{"formula": "Rh2In3", "sg": "P-3m1, no. 164", "xc": "DFT (PBEsol)", "ΔH_f [eV per atom]": -0.37}
{"formula": "CaCuP", "sg": "P63/mmc, no. 194", "xc": "r²SCAN+rVV10", "computed bandgap [eV]": 0.00, "experiment": "CaCuP (hexagonal, planar Cu-P sheets, P63/mmc): band gap = 0.9 eV (film, optical transmission and reflection)"}
{"formula": "Nd4Si2PO8Cl", "sg": "P21/m, no. 11", "xc": "r2SCAN meta-GGA", "ΔH_f [eV per atom]": -3.20}
{"formula": "Sr5Ta6O20", "sg": "Cm, no. 8", "xc": "r²SCAN+rVV10", "magnetic moment per atom [μB per atom]": 0.00}